Q: What does DFT-PBE give for Nb4Mn4As7 (space group #42)?
A: The volume per atom is 15.1 A^3/atom.

Q: What does DFT (r2SCAN) give for Na3Ag3As2 (space group R-3m) (+2.4% uniaxial strain along [1-100])?
A: The volume per atom is 23.3 A^3/atom.

Task: estimate the PET-OMat-S+D3(BJ) (machine-learned potential) result for chalcopyrite AgAlS2 (biaxially strained by -2% in the (100) plane).
Answer: volume per atom 20.5 A^3/atom
As measured, unstrained AgAlS2 (I-42d) has a volume of 20.80 Å³/atom (diffraction).

Task: estimate the optPBE-vdW result for Mo2NbW5 (space group #65).
Answer: volume per atom 16.4 A^3/atom

Task: estimate the PET-OMat-S (machine-learned potential) result for Ti2VAu (space group #40).
Answer: volume per atom 15.9 A^3/atom

Q: What does PET-MAD-S 1.6 (machine-learned potential) give for SrInAlF6 (space group #149)?
A: The volume per atom is 17.7 A^3/atom.

Task: estimate the rev-vdW-DF2 result for Ge2TeSe6 (space group #12) (biaxially strained by -0.8% in the (010) plane).
Answer: volume per atom 24.2 A^3/atom

Q: What does MACE-MPA-0 (machine-learned potential) give for MnCoPt6 (space group #99)?
A: The volume per atom is 15.0 A^3/atom.